Crystal, Symmetry, Case, Theory, Remark, Calculated Eg [eV], experiment
Pb2Bi2S5, -, "sheet, two layers, turned 180°, S over a deeper S", sX-LDA, -, 1.0, -
Y2FeAg, P4/mmm, -, HSE06, -, 0.0, -
ordered Ta2.5Nb2.5Mn, Pmma, 2/2 superlattice, AM05, -, 0.0, -
Ba2Sr2Pt2AuZn, P-6m2, 2/2 superlattice, r²SCAN, -, 0.0, -
TiIr5, Cmmm, -, LDA, -, 0.0, -
Ni2Pd2Si, Cmmm, 3 + 3 superlattice, WC, -, 0.0, -
Sr2Y2Cu2SeSTe4, Amm2, -, PBEsol, -, 0.4, -
α-Ti, -, -, revTPSS, -, 0.0, "band gap 0 eV (a metal, no gap)"
Ta3W3Au2, R-3, 2/2 superlattice, HSE06, -, 0.0, -
MgCN2, R-3m, -, r²SCAN, -, 4.2, -
MnCoRu4Sb2, P4/mmm, 2/2 superlattice, PBEsol, not the ground state, 0.0, -
CdSiO3, Pm-3m, -, PBEsol, -, 0.6, "CdSiO3 (P21/c): band gap 5.1 eV (powder, 10 K, synchrotron UV-VUV luminescence excitation edge)"
Cu3In, Pmmn, -, HISS, -, 0.0, -
Sr2AlInBi4, Pmma, 2/2 superlattice, HISS+SOC, -, 0.0, -
Zn3Co, I4/mmm, -, r²SCAN, -, 0.0, -
Y5P, R-3m, -, r2SCAN+D3(BJ)-ATM, -, 0.0, -
TiSnSe2S2, P2/m, 2/2 superlattice, r2SCAN+D3(BJ), -, 0.0, -
CsRhS2, R-3m, -, SOGGA, -, 0.9, -
cubic LaAlO3, -, -, HSE06, -, 4.9, "LaAlO3 (perovskite, R-3c): band gap 5.6 eV"
Mn2CoGa, F-43m, -, r²SCAN, -, 0.0, "band gap 0 eV (metallic, no gap)"
wurtzite-derived Zn2PN3, -, -, r2SCANh, -, 4.0, "band gap 3.8 eV (powder, 295 K, diffuse reflectance)"
beta-V2N, P-31m, -, HSE06, -, 0.0, -
wurtzite GaP, P63mc, -, HSE06, -, 2.3, "GaP (wurtzite, P63mc): band gap 2.13 eV (nanostructure, 4 K)"
Ir2Co3, I4/mmm, -, PBEsol+DMFT, -, 0.0, -
Ag2SiTeSe2, Cmc21, -, LDA, -, 0.5, -
Mn4Fe2AlGa, Pmmm, 2/2 superlattice, PBEsol, -, 0.0, -
Sr2LiCuP2, Pmm2, 1 + 1 superlattice, HSE06, -, 0.6, -
Ti4In, Immm, -, PBEsol, -, 0.0, -
KAlO2, P63/mmc, -, HLE17, -, 5.7, -
ScCoZn, Imma, -, PBEsol, -, 0.0, -
Hf4CuZnGa2, R-3m, -, MS-PBEl, -, 0.0, -
orthorhombic Cu2GeSe3, -, -, SCAN, -, 0.0, band gap 0.8 eV